Task: estimate the SG4 result for rhombohedral Ba₂BN₂Cl in R-3m (remark: doubtful).
Answer: reciprocal of the direction-averaged inverse hole effective mass 2.285 m0

Task: estimate the PBEsol result for trigonal Ga₃AlN₃P in P3m1.
Answer: lowest zone-center optical phonon frequency (negative if imaginary) 81.07 cm^-1

Task: estimate the TASK result for tetragonal InGaAl₂Sb₄ in P-4m2.
Answer: reciprocal of the direction-averaged inverse hole effective mass 0.166 m0

Q: What does WC give for GaAl2N3 in P3m1 (at 4.5 GPa)?
A: The calculated energy band gap is 3.00 eV.
Experiment gives GaAl2N3 (alloy, P63mc) a band gap of 4.87 eV (film, optical transmittance and reflectance).